We ran HSE06 with spin–orbit coupling on holes in the valence band of kalsilite (KAlSiO₄) (P6₃) and found that its maximum power factor per unit relaxation time (PF/τ) at 300 K is 19 ×10¹⁰ W/(m K² s), its maximum power factor per unit relaxation time (PF/τ) at 600 K is 33 ×10¹⁰ W/(m K² s) and its maximum power factor per unit relaxation time (PF/τ) at 900 K is 38 ×10¹⁰ W/(m K² s).
We ran r2SCAN with spin–orbit coupling on Nb₄FeP (P4/mcc) and found that its Nb orbital moment for magnetization along the c axis is -0.011 μB.
When Sr₂MnGaTe₅ (Cmc2₁) is calculated with r2SCAN+rVV10, the Ga rms displacement from equilibrium along a, ⟨u_a²⟩^(1/2), at 298 K is 0.113 Å, the rms displacement of Ga along the b axis at 298 K is 0.129 Å, the u_rms,∥c(Ga, 298 K) is 0.119 Å, the Te rms displacement from equilibrium along a, ⟨u_a²⟩^(1/2), at 298 K is 0.119 Å, the rms displacement of Te along the b axis at 298 K is 0.132 Å and the u_rms,∥c(Te, 298 K) is 0.126 Å.
When ScIr₄Zn₈ (I4/mmm) is calculated with DFT (r2SCAN), the principal component of the electric field gradient at the iridium site is -27.4 ×10²¹ V/m² and the quadrupole asymmetry parameter for iridium is 0.06.
We ran DFT (r2SCAN) on TaNbIrPt (Pmmm) and found that its principal component of the electric field gradient at the iridium site is -7.22 ×10²¹ V/m², its quadrupole asymmetry parameter for iridium is 0.01, its Ir quadrupolar coupling magnitude is 142 MHz and its highest nuclear quadrupole resonance frequency of iridium is 71.2 MHz.
We ran r2SCAN+rVV10 on BaSrRu₂Si₂ (P4mm) and found that its plasma energy ħω_p is 1.90 eV, its Fermi velocity vF (rms) is 3.00 ×10⁵ m/s, its bulk resistivity × electron mean free path is 44.7 ×10⁻¹⁶ Ω m², its minimum plasma frequency is 1.20 eV, its maximum plasma frequency is 2.16 eV and its resistivity scaling figure of merit ρλ for the best axis is 35.5 ×10⁻¹⁶ Ω m².
When RbCuZrSe₃ (Cmcm) (at the r2SCAN+rVV10 geometry) is calculated with G₀W₀@HSE06, the calculated minimum direct energy gap is 1.33 eV. When it is measured, the band gap is 0.95 eV (diffuse reflectance).
When a vacancy on the P sublattice in CdP₄ (cadmium tetraphosphide) (P2₁/c) (on the 4e position, fractional coordinates 0.4, 0.6, 0.1) is calculated with hybrid DFT (HSE06) (remark: further charges may be stable), the charge-state transition level (−/+) referenced to the VBM is 0.08 eV and the charge-state transition level (−/+) under the CBM is 0.95 eV.
We ran r2SCAN with spin–orbit coupling on Fe₂Si (diiron silicide) (Cmcm) and found that its Si orbital moment for magnetization along the c axis is -0.003 μB and its Si orbital magnetic moment (spin quantization axis along b) is -0.002 μB.
We ran DFT (r2SCAN) on CaIrB (Cmce) and found that its Ir quadrupolar coupling magnitude is 1145 MHz and its highest nuclear quadrupole resonance frequency of iridium is 578 MHz.
When CoZr metallic glass (atomic ratio Co:Zr = 89:11) is calculated with DFT (r2SCAN) (remark: a learned potential made the glass; the density missed its lab check), the Young's modulus is 142.449 GPa, the mean coordination by solid-angle shells is 12.565 and the mean bond length by solid-angle shells is 2.589 Å.
We ran GW (G₀W₀@r2SCAN) on Cu₂InGaTe₂Se₂ (C2) and found that its calculated minimum direct energy gap is 0.91 eV, its bandgap calculated with spin–orbit coupling (SOC) is 0.80 eV and its calculated smallest same-k valence-to-conduction gap with SOC is 0.80 eV.
When La₇AgMn₈O₂₃ (Pm) is calculated with r2SCAN+U, the total magnetic moment per atom is 0.82 Bohr magnetons per atom.
We ran hybrid DFT (HSE06) on Ba₂SrSbO₆ (Fm3̄m) and found that its calculated bandgap energy is 0.25 eV.
When Y(CH₃ON)₂(HCO₂)₃ (C2) is calculated with DFT (r2SCAN), the N rms displacement from equilibrium along a, ⟨u_a²⟩^(1/2), at 298 K is 0.214 Å, the rms displacement of N along the b axis at 298 K is 0.139 Å, the u_rms,∥c(N, 298 K) is 0.178 Å, the H rms displacement from equilibrium along a, ⟨u_a²⟩^(1/2), at 298 K is 0.286 Å, the rms displacement of H along the b axis at 298 K is 0.244 Å and the u_rms,∥c(H, 298 K) is 0.252 Å.
We ran r2SCAN with spin–orbit coupling on Mn₃CoRu₂As₃ (Amm2) and found that its Co orbital moment for magnetization along the c axis is 0.009 μB.